Computed values

Within DFT-PBE, Zn$_{2}$Cu$_{3}$(001) (Immm) (20.0 Å thick) is found to have a specific surface energy of 1.43 J m-2.

Substitutional Bi on the Sn site (BiSn) (site 2 of 2) in Sn$_{2}$Ti$_{2}$S$_{7}$Se (P3m1) (1 in every 6 substituted) was studied in PBE+D3(BJ), where its calculated HOMO-LUMO energy gap ΔE$_{HL}$ equals 0.000 eV.

A neutral P monovacancy (VP) (site 1 of 3) in ordered In$_{0.6}$Al$_{0.4}$P (Imm2) (30-atom simulation cell) was studied in DFT-PBEsol, where its mean radial displacement of the defect's first coordination shell (positive outward) equals -0.221 Å and its max. displacement of host atoms equals 0.495 Å.

Within DFT-PBE, rock-salt CaSe(001) (Fm-3m) (11.8 Å thick) is found to have a valence band maximum below the vacuum level of 4.82 eV.

An atomically thin sheet of α-GeSe (1 layer thick) was studied in LDA (VWN), where its calculated band gap equals 1.07 eV. Experimentally, GeSe (Pnma) has a band gap of 1.26 eV (nanostructure, 4 layers, diffuse reflectance).

A neutral As vacancy (site 4 of 4) in AlGaAs2 (Cm) (36-atom cell) was studied in DFT (r2SCAN), where its maximum local spin moment equals 0.137 Bohr magnetons.

Within DFT-PBEsol, Cu$_{6}$Ni(100) (C2/m) (12.6 Å thick) (remark: doubtful: it includes the strain energy of another functional's geometry) is found to have a specific surface energy of 1.85 J m-2.

The (001) surface of RuCoGeSi (P21) (9.4 Å film) was studied in DFT-PBEsol, where its average nearest-neighbor distance equals 2.339 Å, its slab thickness between the outermost nuclei equals 8.539 Å and its separation of the closest pair of atoms equals 2.259 Å.

InAl$_{2}$AsBi$_{2}$(010) (Cm) (4.5 Å thick) was studied in SevenNet-0 (machine-learned potential), where its specific surface energy equals 0.31 J m-2.

Within revPBE, ZrHfCo$_{4}$Si$_{4}$ (Cmmm) is found to have a ΔH$_{f}$ of -0.74 eV atom⁻¹.

zinc-blende GaSb (F-43m) was studied in DFT-PBE, where its a-axis lattice constant equals 6.218 Å, its density equals 5.291 g/cm3, its average nearest-neighbor distance equals 2.692 Å and its average distance from Ga to its 4 nearest neighbors equals 2.692 Å. In the lab, it shows a = 6.096 Å (300 K) and a density of 5.619 g/cm³ (sphalerite).

Sc2Ge4InGaTe10 (P3m1) was studied in rVV10, where its volume equals 29.8 Å3/atom.

Within DFT-PBE, VSi3C4 (P3m1) is found to have a net spin moment of 0.07 Bohr magnetons per atom.

A (101)-oriented slab of TiSb$_{2}$ (≈11 Å thick, Sb → Al substitution at the outermost Sb sites) was studied in DFT-PBE, where its calculated band gap equals 0.00 eV.

Within DFT-PBEsol, substitutional O on the N site (ON) (next to 2 Hf and 4 Ti) in ordered Hf$_{0.25}$Ti$_{0.75}$N (C2/m) (with 6.25% oxygen) is found to have an a-axis lattice constant of 10.03 Å, a length of lattice vector b of 3.035 Å, a unit cell dimension c of 5.279 Å, an average bond length at the dopant site (6 nearest neighbors) of 2.237 Å and a change in average atomic volume of 0.220 %.

A sheet of BiSbTe3 (P21/m) (2 layers) was studied in PBE+D3(BJ), where its electron affinity equals 4.34 eV.